Simulation summary

| Formula | Space group | Case | observed | Method | Remark | Result |
|---|---|---|---|---|---|---|
| tetragonal Co3Pd2 | P4/mmm | on the lattice of Co3Ni2 | - | r²SCAN+rVV10 | - | net magnetic moment μ 1.23 μ_B/atom |
| tetragonal Cd2ZnGe2O7 | P-421m | - | - | MS2 | doubtful: it includes the strain energy of another functional's geometry | ΔEf -1.43 eV/atom |
| hexagonal Sc3YN2 | P63/mmc | - | - | TM | - | calculated VBM–CBM gap 0.00 eV |
| trigonal CdHg3Zn4Se8 | P3m1 | - | - | CAM-B3LYP+SOC | - | calculated VBM–CBM gap 2.87 eV |
| monoclinic InGaNAs | Pm | - | - | LDA | - | ΔEf -0.11 eV/atom |
| Ni5CuAl4 | P4/mmm | - | - | MACE-MPA-0 (machine-learned potential) | - | VRH shear modulus G 62.06 GPa; Hill-averaged Young's modulus 165.5 GPa; C11 192.8 GPa; C12 155.8 GPa; C13 146.6 GPa; C33 209.3 GPa |
| monoclinic Na2ScSbSe2S2 | P2/m | - | - | HSE06 | - | volume per atom 23.0 Å³ per atom |
| rhombohedral KYIn2I6 | R3 | - | - | LAK | doubtful: it includes the strain energy of another functional's geometry | ΔEf -1.39 eV/atom |
| monoclinic B6As5Sb | Pm | - | - | HSE06 | doubtful: it includes the strain energy of another functional's geometry | ΔEf -0.02 eV/atom |
| WZ AlAs | - | +1% uniaxial strain along [0001] | unstrained AlAs (F-43m): volume = 22.67 Å³/atom (diffraction) | GFN1-xTB (tight binding) | - | volume per atom 21.8 Å³ per atom |
| rhombohedral Ag4Pt | R-3m | - | - | r²SCAN | - | B0 131 GPa |
| tetragonal Ba2IrRhAs2F2 | P-4m2 | - | - | PET-MAD-S 1.6 (machine-learned potential) | without LO-TO splitting | highest phonon wavenumber at q = 0 (without LO–TO splitting) 279 cm⁻¹ |
| LiSc2BiO6 | R3 | -0.75% biaxial strain in the (0001) plane | - | r²SCAN | doubtful | directional harmonic mean hole mass ⟨1/mh*⟩⁻¹ 1.956 m₀ |
| monoclinic ZrNbSe3Te | Pm | +3% biaxial strain in the (001) plane | - | optB88-vdW | - | density of states within about 0.4 eV of the Fermi energy 0.598 states/eV per atom |
| tetragonal UIr2Ge2 | I4/mmm | +3% biaxial strain in the (001) plane | - | PBEsol | not the ground state; without LO-TO splitting | highest phonon wavenumber at q = 0 (without LO–TO splitting) 307 cm⁻¹ |
| orthorhombic ScIn3AlN5 | Imm2 | - | - | MACE-MPA-0 (machine-learned potential) | - | volume per atom 14.5 Å³ per atom |